Simulation summary

tetragonal calcium titanium oxide perovskite by HSE06 → calculated least direct gap 3.87 eV [measured: CaTiO3 (orthorhombic perovskite, Pnma): smallest direct gap 3.5 eV (Gamma-Gamma, approximate)]
AgCuHgSnTe4 [I-4, tetragonal] by HSE06 → calculated least direct gap 0.26 eV, calculated band gap with spin-orbit coupling 0.00 eV
Cu2CdSiTeSe3 [Cm, monoclinic] by HSE06 → calculated least direct gap 1.41 eV, calculated band gap with spin-orbit coupling 1.29 eV
Bi7ScGe6O24 [R3, rhombohedral] by r²SCANh → calculated least direct gap 4.95 eV, calculated band gap with spin-orbit coupling 4.45 eV, density 6.77 g/cm³, energy above competing phases 26 meV/atom
silicon monoselenide [Cmc2_1, orthorhombic] by HSE06 → calculated least direct gap 1.06 eV, calculated band gap with spin-orbit coupling 1.02 eV, density 3.25 g/cm³, energy above competing phases 62 meV/atom
CuGa2AsS2 [I-4m2, tetragonal] by HSE06 → calculated least direct gap 1.14 eV, density 4.67 g/cm³, energy above competing phases 40 meV/atom
ZnFeSi2O6 [C2/c, monoclinic] by HSE06 → calculated least direct gap 2.98 eV
ZnNiGeO4 [Pnma] by HSE06 → calculated least direct gap 3.82 eV, density 5.68 g/cm³, energy above competing phases 91 meV/atom
ordered RbSe0.5S0.5 [P31m, trigonal] by HSE06 → calculated least direct gap 2.49 eV, calculated band gap with spin-orbit coupling 2.16 eV
LiSi2N3 [Cmc2_1, orthorhombic] by HSE06 → calculated least direct gap 6.99 eV
tetradymite (Bi2Te2S) by r2SCAN → calculated least direct gap 0.82 eV [measured: band gap 0.22 eV (polycrystal, from the Seebeck coefficient against temperature)]
CuC3H6S3I [P-1, triclinic] by HSE06 → calculated least direct gap 2.38 eV
olivine-type Mg2GeSe4 by HSE06 → calculated least direct gap 2.57 eV [measured: band gap 2.02 eV (orthorhombic, single crystal)]
rutile germania [P4_2/mnm, tetragonal] by HSE06 → calculated least direct gap 3.82 eV [measured: band gap 4.6 eV (rutile)]
palmierite-type Ba3Nb2O8 [R-3m] by HSE06 → calculated least direct gap 6.22 eV
NpTi2O6 [C2/m, monoclinic] by HSE06 → calculated least direct gap 3.44 eV, density 6.43 g/cm³, energy above competing phases -11 meV/atom
BaBe(AsO4)F [Cc, monoclinic] by HSE06 → calculated least direct gap 6.94 eV
ordered MgSnAs0.5P1.5 [C2, monoclinic] by HSE06 → calculated least direct gap 1.88 eV, calculated band gap with spin-orbit coupling 1.86 eV, density 3.68 g/cm³, energy above competing phases 2 meV/atom
RbCu2TaTe4 [Ama2, orthorhombic] by HSE06 → calculated least direct gap 1.89 eV, calculated band gap with spin-orbit coupling 1.77 eV
In3GaP4 [P-43m] by HSE06 → calculated least direct gap 1.64 eV, calculated band gap with spin-orbit coupling 1.61 eV [measured: In0.75Ga0.25P (P63mc): band gap 1.6 eV (nanostructure, 10 K, photoluminescence assigned to band-to-band emission)]
wurtzite aluminum nitride [P6_3mc, hexagonal] by HSE06 → calculated least direct gap 5.62 eV, density 3.28 g/cm³, energy above competing phases -1506 meV/atom [measured: band gap 6.2 eV (2H, 300 K), density 3.26 g/cm³ (wurtzite, 300 K)]
Cu2CdSnSe2S2 [Fmm2, orthorhombic] by HSE06 → calculated least direct gap 0.86 eV, calculated band gap with spin-orbit coupling 0.82 eV
CaMgS2 [R-3m, rhombohedral] by HSE06 → calculated least direct gap 4.69 eV
LiCuGa2Te4 [I-4, tetragonal] by r²SCAN+rVV10 → calculated least direct gap 1.28 eV